Computed values

| Formula | Symmetry | Case | Theory | Result | lab value |
|---|---|---|---|---|---|
| tetragonal scandium yttrium nitride (ScYN2) | P4/mmm, no. 123 | - | LDA | shear modulus (Hill average) 147.9 GPa; Young's modulus (Hill average) 354.7 GPa; elastic constant C11 392.0 GPa; elastic constant C12 103.2 GPa; elastic constant C13 91.78 GPa; elastic constant C33 407.5 GPa | - |
| InPb2VO6 | Amm2 | - | PET-MAD-S 1.6 (machine-learned potential) | shear modulus (Hill average) 26.00 GPa; Young's modulus (Hill average) 70.00 GPa; Poisson's ratio (Hill average) 0.346; longitudinal speed of sound in a polycrystal 3.751 km/s; transverse speed of sound in a polycrystal 1.820 km/s; elastic Debye temperature 250.8 K | - |
| Al6P4SbAs | Pm | - | PET-MAD-S 1.6+D3(BJ) (machine-learned potential) | shear modulus (Hill average) 41.34 GPa; Young's modulus (Hill average) 104.3 GPa | - |
| monoclinic Ge3 N8 Si2 Sn1 | Pm, no. 6 | - | MACE-MPA-0 (machine-learned potential) | shear modulus (Hill average) 63.99 GPa; Young's modulus (Hill average) 170.4 GPa | - |
| Sn2GeSi3N8 | Pm | - | SevenNet-0 (machine-learned potential) | shear modulus (Hill average) 61.74 GPa; Young's modulus (Hill average) 161.4 GPa; Poisson's ratio (Hill average) 0.307; Vickers hardness (empirical estimate) 9.323 GPa; longitudinal speed of sound in a polycrystal 6.861 km/s; transverse speed of sound in a polycrystal 3.621 km/s | - |
| LiHf5 | P-62m | - | SevenNet-0 (machine-learned potential) | shear modulus (Hill average) 14.99 GPa; Young's modulus (Hill average) 42.67 GPa; elastic constant C11 109.2 GPa; elastic constant C12 77.98 GPa; elastic constant C13 88.07 GPa; elastic constant C33 114.0 GPa | - |
| tetragonal barium strontium hafnium oxide (BaSrHf2O6) | P4/mmm, no. 123 | - | PBEsol | shear modulus (Hill average) 106.3 GPa; Young's modulus (Hill average) 265.0 GPa; elastic constant C11 360.1 GPa; elastic constant C12 82.83 GPa; elastic constant C13 80.59 GPa | - |
| orthorhombic Ag1 S1 Te1 Y1 | Pmm2, no. 25 | - | PBEsol | shear modulus (Hill average) 29.65 GPa; Young's modulus (Hill average) 74.39 GPa; Poisson's ratio (Hill average) 0.254; longitudinal speed of sound in a polycrystal 3.862 km/s; transverse speed of sound in a polycrystal 2.217 km/s | - |
| Fe2PtNi | Pmm2 | - | EAM (force field) | shear modulus (Hill average) 44.75 GPa; Young's modulus (Hill average) 123.7 GPa; Poisson's ratio (Hill average) 0.382; longitudinal speed of sound in a polycrystal 4.256 km/s; transverse speed of sound in a polycrystal 1.861 km/s; elastic Debye temperature 275.3 K | - |
| h-ScN | P63/mmc | - | PBE | shear modulus (Hill average) 69.23 GPa; Young's modulus (Hill average) 181.2 GPa; Poisson's ratio (Hill average) 0.309 | - |
| tetragonal Pt-Co-Pd compound PtCoPd | I4mm, no. 107 | - | MACE-MPA-0 (machine-learned potential) | shear modulus (Hill average) 87.86 GPa; Young's modulus (Hill average) 231.1 GPa; elastic constant C11 354.1 GPa; elastic constant C12 107.0 GPa; elastic constant C13 167.8 GPa; elastic constant C33 284.7 GPa | - |
| hexagonal magnesium indium tin oxide (MgIn2SnO6) | P-6m2, no. 187 | - | MACE-MPA-0 (machine-learned potential) | shear modulus (Hill average) 29.52 GPa; Young's modulus (Hill average) 82.69 GPa; elastic constant C11 195.2 GPa; elastic constant C12 171.9 GPa; elastic constant C13 95.15 GPa; elastic constant C33 166.5 GPa | - |
| TiVMoN3 | P3m1 | - | PET-OMat-S (machine-learned potential) | shear modulus (Hill average) 115.0 GPa; Young's modulus (Hill average) 304.6 GPa; elastic constant C11 445.2 GPa; elastic constant C12 182.3 GPa; elastic constant C13 232.6 GPa; elastic constant C33 410.8 GPa | - |
| triclinic cadmium mercury zinc sulfide (CdHgZn2S4) | P1, no. 1 | 58% unlike-species pairs, P1 ordering | PET-OMat-S (machine-learned potential) | shear modulus (Hill average) 23.65 GPa; Young's modulus (Hill average) 62.55 GPa; highest zone-centre vibration of the computed cell 306.2 cm⁻¹; energy relative to the Cm order with 46% unlike pairs -14.01 meV/atom; Poisson's ratio (Hill average) 0.322; longitudinal speed of sound in a polycrystal 4.198 km/s | - |
| rhombohedral zirconium hafnium oxide (ZrHfO4) | R-3m, no. 166 | - | PBEsol | shear modulus (Hill average) 115.9 GPa; Young's modulus (Hill average) 303.2 GPa; elastic constant C11 410.5 GPa; elastic constant C12 163.1 GPa; elastic constant C13 216.1 GPa | - |
| hexagonal TaC (tantalum monocarbide) | P63/mmc, no. 194 | - | PET-OMat-S (machine-learned potential) | shear modulus (Hill average) 69.40 GPa; Young's modulus (Hill average) 190.0 GPa | TaC (Fm-3m): shear modulus = 221 GPa, Young's modulus = 560 GPa |
| GaP (gallium(III) phosphide) | - | - | PBE+D3(BJ) | shear modulus (Hill average) 50.28 GPa; Young's modulus (Hill average) 126.2 GPa; elastic constant C11 132.3 GPa; elastic constant C12 62.98 GPa; elastic constant C44 64.53 GPa | shear modulus = 56.5 GPa, Young's modulus = 142 GPa, C11 = 140.5 GPa (zinc blende, 300 K), C12 = 62.03 GPa (zinc blende, 300 K), C44 = 70.47 GPa (single crystal, 300 K) |
| cubic NbC (niobium(IV) carbide) | Fm-3m, no. 225 | lattice fixed to that of VC | PET-OMAD-S (machine-learned potential) | shear modulus (Hill average) 274.3 GPa; Young's modulus (Hill average) 734.9 GPa; elastic constant C11 1582 GPa; elastic constant C12 354.1 GPa; elastic constant C44 148.9 GPa; Poisson's ratio (Hill average) 0.340 | unstrained NbC (cubic, Fm-3m): shear modulus = 200 GPa (293 K), Young's modulus = 500 GPa (300 to 700 K); unstrained NbC (fcc, Fm-3m): Poisson's ratio = 0.21 |
| tetragonal Cd4 O4 Sb1 Y1 | P4/mmm, no. 123 | lattice fixed to that of YCd4AsO4 | r²SCAN | shear modulus (Hill average) 36.84 GPa; Young's modulus (Hill average) 99.92 GPa; elastic constant C11 182.8 GPa; elastic constant C12 105.8 GPa; elastic constant C13 77.94 GPa | - |
| orthorhombic Cd1 Hg3 S3 Se1 | Amm2, no. 38 | - | LDA | shear modulus (Hill average) 16.11 GPa; Young's modulus (Hill average) 44.51 GPa; Poisson's ratio (Hill average) 0.381; longitudinal speed of sound in a polycrystal 3.404 km/s; transverse speed of sound in a polycrystal 1.490 km/s; elastic Debye temperature 170.3 K | - |
| HfMoCSi | R3m | - | PET-OMat-S (machine-learned potential) | shear modulus (Hill average) 40.27 GPa; Young's modulus (Hill average) 112.3 GPa; elastic constant C11 249.0 GPa; elastic constant C12 126.9 GPa; elastic constant C13 149.1 GPa; elastic constant C33 258.7 GPa | - |
| hexagonal Li-Mg-Pb compound Li2MgPb | P63/mmc, no. 194 | - | MACE-MPA-0 (machine-learned potential) | shear modulus (Hill average) 18.29 GPa; Young's modulus (Hill average) 45.27 GPa; elastic constant C11 64.78 GPa; elastic constant C12 26.72 GPa; elastic constant C13 5.16 GPa; elastic constant C33 59.40 GPa | - |
| hexagonal B1 Ga1 N1 Sb1 | P-6m2, no. 187 | - | PBE+D3(BJ) | shear modulus (Hill average) 36.08 GPa; Young's modulus (Hill average) 91.27 GPa; elastic constant C11 300.4 GPa; elastic constant C12 127.8 GPa; elastic constant C13 9.09 GPa; elastic constant C33 28.67 GPa | - |
| beta-Si3N4 | P63/m | - | CHGNet 0.3.0 (machine-learned potential) | shear modulus (Hill average) 92.55 GPa; Young's modulus (Hill average) 239.2 GPa; elastic constant C11 315.2 GPa; elastic constant C12 142.8 GPa; elastic constant C13 107.6 GPa; elastic constant C33 382.5 GPa | shear modulus = 123 GPa (β), Young's modulus = 320 GPa (β, ceramic, hot-pressed), C11 = 433 GPa (β, single crystal), C12 = 195 GPa (single crystal, Brillouin scattering), C13 = 120 GPa (β, whiskers), C33 = 600 GPa (β) |
| LaIn3 | Pm-3m | - | PET-OMat-S (machine-learned potential) | shear modulus (Hill average) 25.10 GPa; Young's modulus (Hill average) 64.06 GPa; elastic constant C11 79.17 GPa; elastic constant C12 31.98 GPa; elastic constant C44 26.15 GPa | - |
| rhombohedral indium gallium aluminum nitride (In2GaAl2N5) | R3m, no. 160 | - | PET-OMat-S (machine-learned potential) | shear modulus (Hill average) 84.04 GPa; Young's modulus (Hill average) 212.5 GPa; elastic constant C11 274.5 GPa; elastic constant C12 87.05 GPa; elastic constant C13 73.43 GPa; elastic constant C33 340.0 GPa | - |
| trigonal C1 Si11 | P3m1, no. 156 | - | SevenNet-l3i5 (machine-learned potential) | shear modulus (Hill average) 46.53 GPa; Young's modulus (Hill average) 119.8 GPa; elastic constant C11 145.0 GPa; elastic constant C12 57.82 GPa; elastic constant C13 62.30 GPa; elastic constant C33 200.3 GPa | - |
| orthorhombic Al1 As1 In1 Sb1 | Pmm2, no. 25 | lattice fixed to that of InGaAsSb | PBE+D4 | shear modulus (Hill average) 27.35 GPa; Young's modulus (Hill average) 69.92 GPa | - |
| monoclinic Co-Pt-Ni compound Co2PtNi | C2/m, no. 12 | - | MACE-MPA-0 (machine-learned potential) | shear modulus (Hill average) 101.8 GPa; Young's modulus (Hill average) 264.0 GPa; Poisson's ratio (Hill average) 0.296; longitudinal speed of sound in a polycrystal 5.315 km/s; transverse speed of sound in a polycrystal 2.860 km/s; elastic Debye temperature 410.8 K | - |
| rhombohedral bismuth lanthanum oxide (BiLaO3) | R3c, no. 161 | under 5 GPa pressure | r2SCAN+rVV10 | shear modulus (Hill average) 22.40 GPa; Young's modulus (Hill average) 62.77 GPa; elastic constant C11 184.2 GPa; elastic constant C12 150.9 GPa; elastic constant C13 58.81 GPa | - |
| trigonal In4 S1 Se2 Te1 | P3m1, no. 156 | - | PBE+D3(BJ) | shear modulus (Hill average) 14.52 GPa; Young's modulus (Hill average) 36.76 GPa; elastic constant C11 59.50 GPa; elastic constant C12 20.37 GPa; elastic constant C13 13.45 GPa | - |
| tetragonal NaC (disodium acetylide) | I41/acd, no. 142 | - | LDA | shear modulus (Hill average) 17.73 GPa; Young's modulus (Hill average) 45.93 GPa; elastic constant C11 57.88 GPa; elastic constant C12 32.33 GPa; elastic constant C13 22.68 GPa | - |